Computed values

[r2SCAN+D4] SiPH6I (space group R3m): calculated E_gap = 4.85 eV
[LAK] RbZnP (space group P63/mmc): calculated E_gap = 1.29 eV
[r2SCANh] Pb2ZrTiO6 (space group P4mm, no. 99): calculated E_gap = 3.52 eV
[DD-RSH-CAM with spin-orbit coupling] TlCdO2Cl (space group C2/m): calculated E_gap = 2.78 eV
[r2SCAN meta-GGA] Na2AuSbS4 (space group I-42m, no. 121): calculated E_gap = 1.07 eV
[r2SCAN+rVV10] K2AgAs (space group Cmcm): calculated E_gap = 1.47 eV
[GGA-PBEsol] RbSnF3 (space group P31c, no. 159): calculated E_gap = 4.07 eV
[an optimally tuned hybrid with spin-orbit coupling] LiLu5S8 (space group C2/m): calculated E_gap = 2.76 eV
[HSE06 hybrid DFT] RbTlAu2I4 (space group I422, no. 97): calculated E_gap = 3.57 eV
[r2SCAN meta-GGA] Li3Fe4Se4 (space group Cmm2, no. 35): calculated E_gap = 0.00 eV
[HSE06 hybrid DFT] VOF3 (space group P21/c, no. 14): calculated E_gap = 5.40 eV
[HSE06 hybrid DFT] NaB4F13 (space group P1, no. 1): calculated E_gap = 10.54 eV
[r2SCAN+U+rVV10] MnNbI6 (space group C2, no. 5): calculated E_gap = 0.13 eV
[HSE06 hybrid DFT] orthorhombic ZnGeN2 (space group Pna21): calculated E_gap = 3.28 eV; vs experiment: band gap = 3.3 eV (approximate value)
[r2SCAN meta-GGA] CsCu3Se2 (space group C2/m): calculated E_gap = 0.55 eV
[DD-r2SCANH with spin-orbit coupling] AgBiS2 (space group P-3m1, no. 164): calculated E_gap = 0.88 eV; vs experiment: AgBiS2 (phase not stated): optical gap = 0.9 eV (reflectivity)
[r2SCAN meta-GGA] PdAu3Sb2 (space group R-3m, no. 166): calculated E_gap = 0.00 eV
[r2SCANh] MgAlCrO4 (space group P-4m2, no. 115): calculated E_gap = 4.85 eV
[r2SCANh] Mg3AlN3 (space group R3m, no. 160): calculated E_gap = 3.29 eV
[vdW-DF-cx] La2RhI2 (space group P-3m1): calculated E_gap = 0.00 eV
[r2SCAN meta-GGA] ThIr2B2 (space group P6222, no. 180): calculated E_gap = 0.00 eV
[an optimally tuned hybrid with spin-orbit coupling] K2HfCl6 (space group P21/c, no. 14): calculated E_gap = 7.87 eV
[r2SCANh] SrBe3O4 (space group P6322, no. 182): calculated E_gap = 5.57 eV
[HSE06+D3] NaSbTe2 (space group R-3m): calculated E_gap = 1.19 eV; vs experiment: NaSbTe2 (alloy, Fm-3m): band gap = 0.47 eV
[HSE06 hybrid DFT] Cs2SnGeCl6 (space group Fm-3m, no. 225): calculated E_gap = 1.20 eV
[HSE06 hybrid DFT] BaCdI4 (space group I41/a, no. 88): calculated E_gap = 3.52 eV
[r2SCAN+U] TiVO4 (space group Cmmm, no. 65): calculated E_gap = 0.14 eV
[r2SCAN meta-GGA] Mn4Al (space group P41212): calculated E_gap = 0.00 eV
[GGA-PBE] antiperovskite Ba3SnO (space group Pm-3m, no. 221): calculated E_gap = 0.00 eV
[DD-r2SCANH with spin-orbit coupling] SrBeSiO4 (space group P63, no. 173): calculated E_gap = 8.59 eV
[HSE06 hybrid DFT] Tl3Hf2O4F3 (space group I4/mmm, no. 139): calculated E_gap = 3.67 eV
[HSE06 hybrid DFT] AlIrS3 (space group R3c, no. 161): calculated E_gap = 2.18 eV